Calculated properties

trigonal Zn2SrP2 in P-3m1, No. 164 by r²SCAN+D3(BJ) (remark: doubtful: it includes the strain energy of another functional's geometry) -> ΔE_f -0.84 eV atom⁻¹
monoclinic Sn6VTa5 in C2/m, No. 12 by GAM -> density of states within about 0.4 eV of the Fermi energy 0.605 states/eV per atom
monoclinic GaSrH5 in P21, No. 4, at the lattice parameters of BaGaH5 by DD-RSH-CAM -> computed direct gap E_g,dir 5.437 eV
trigonal trimagnesium diantimonide by HSE -> computed bandgap 0.50 eV [measured: band gap = 0.82 eV (α, 298 K)]
orthorhombic NiW in Cmcm, No. 63 by PET-OMat-S (machine-learned potential) -> volume 13.4 A^3/atom
tetragonal Cu2AuAsTe4 in I-42m, No. 121, at the lattice parameters of AgCu2AsTe4 by HSE03 -> computed bandgap 0.00 eV
tetragonal ScCd2Ge in P4/mmm, No. 123 by rVV10 -> volume 20.7 A^3/atom
orthorhombic Zn4Se3Te in Pmm2, No. 25, +3.6% [100]/[001] shear strain by r²SCAN+rVV10 -> ΔE vs. the undeformed cell 1.469 meV atom⁻¹, τ_shear 0.550 GPa
tetragonal magnesium germanium nitride in I-42d, No. 122 by r²SCAN -> volume 11.7 A^3/atom
orthorhombic Sn2PbBaF8 in Imm2, No. 44 by GGA-PBEsol -> mean high-frequency relative permittivity 3.159, n_∞ (orientational average) 1.777
trigonal Zn2Mg2S3Te in P3m1, No. 156, under an applied pressure of 4 GPa by r²SCAN0 -> computed direct gap E_g,dir 2.133 eV
orthorhombic Nb5TaAs2P4 in Imm2, No. 44, under biaxial strain of -3% in the (001) plane, other dimensions fixed by r²SCAN -> lowest ω_opt(Γ) (< 0 if imaginary) 62.71 cm-1
monoclinic V2MgS6 in C2/m, No. 12, -3% (001) biaxial strain by PET-OMAD-S (machine-learned potential) -> volume 21.5 A^3/atom
scheelite SrWO4 in I41/a by GGA-PBEsol (remark: doubtful) -> κ_L perpendicular to c at 300 K 2.574 W/m·K [measured: thermal conductivity = 3.133 W/(m K) (in the basal plane, 303.15 K, laser flash diffusivity with DSC specific heat)]
orthorhombic InPrSe2 in Amm2, No. 38 by SevenNet-0 (machine-learned potential) (remark: without LO-TO splitting) -> highest phonon wavenumber at q = 0 (without LO–TO splitting) 131 cm-1
orthorhombic AgAuZr2 in Cmmm, No. 65 by PET-OMat-S (machine-learned potential) -> lowest ω_opt(Γ) (< 0 if imaginary) 73.91 cm-1
BaPd2Al3 in P6/mmm by GGA-PBEsol -> lowest ω_opt(Γ) (< 0 if imaginary) 90.46 cm-1
rhombohedral AuGdF6 in R-3, No. 148 by PBEsol+U -> max. atomic spin moment m_s 6.841 Bohr magnetons
tetragonal Al2GaN3 in I4/mmm, No. 139, +0.8% (001) biaxial strain by HSE06+BSE -> binding energy E_bind of the lowest momentum-direct exciton 0.300 eV, excitation energy of the lowest-lying bright excitonic state 4.484 eV, n at 589 nm including e–h interaction 2.381 [measured: Al2GaN3 (alloy, P63mc): refractive index = 2.174 (film, in the basal plane, prism coupling at 632.8 nm)]
RbSrCaO6I in R3, at 10 GPa by GGA-PBEsol -> lowest ω_opt(Γ) (< 0 if imaginary) 104.1 cm-1, mean high-frequency relative permittivity 3.444, n_∞ (orientational average) 1.856, n_e − n_o -0.003
zinc aluminate spinel in Fd-3m, No. 227, -2.25% uniaxial strain parallel to [111] by r²SCAN+D3(BJ) (remark: without LO-TO splitting) -> highest phonon wavenumber at q = 0 (without LO–TO splitting) 802 cm-1 [measured: unstrained ZnAl2O4 (Fd-3m): highest zone-centre phonon = 758 cm⁻¹ (single crystal, Raman)]
orthorhombic Cs3Br2Cl in Cmcm, No. 63 by r²SCAN -> density 3.517 g/cm³, mean NN distance 3.574 Å, lattice constant a 14.93 Å, b lattice parameter 8.586 Å, lattice constant c 8.752 Å, average distance between Cl and its 6 nearest neighbours 3.551 Å
rhombohedral In3Ga2As2Bi3 in R3m, No. 160 by HISS -> computed bandgap 0.00 eV
monoclinic sodium hydroselenide in P21/m, No. 11 by DFT-LDA (remark: doubtful: it includes the strain energy of another functional's geometry) -> ΔE_f -0.61 eV atom⁻¹ [measured: NaHSe (II, R-3m): formation enthalpy = -27.8 kcal/mol]
trigonal CrPbInF6 in P3, No. 143 by rVV10 -> ΔE_f -2.48 eV atom⁻¹
rhombohedral Au2SiSb in R3m, No. 160 by r²SCAN -> density of states within about 0.2 eV of the Fermi energy 0.452 states/eV per atom, ⟨v_F⟩ 8.862 10⁵ m/s, ħω_p (directional average) 7.244 eV, in-plane Drude plasma frequency 7.346 eV, free-carrier plasma energy in the c direction 7.036 eV, ρ_0λ averaged over transport directions 9.284 10⁻¹⁶ Ω m²
hexagonal ZrSe in P-6m2, No. 187, at the lattice parameters of ZrTe by TM -> density of states within about 0.2 eV of the Fermi energy 0.132 states/eV per atom
trigonal AlB2As3 in P3m1, No. 156 by GGA-PBEsol (remark: doubtful: the gap is so narrow that the bands may be crossed or inverted) -> computed direct gap E_g,dir 0.743 eV
Al4BAs3Sb2 in R3m, at 1 GPa by GGA-PBEsol -> lowest ω_opt(Γ) (< 0 if imaginary) 35.90 cm-1
monoclinic Mg2Si2P3Bi in C2, No. 5 by GGA-PBEsol -> electron band mass 0.28 m0
cubic SnCuScMg in F-43m, No. 216 by SOGGA11 (remark: without LO-TO splitting) -> highest phonon wavenumber at q = 0 (without LO–TO splitting) 199 cm-1
trigonal Bi2Cd2Mg in P-3m1, No. 164 by MACE-MPA-0 (machine-learned potential) -> volume 29.4 A^3/atom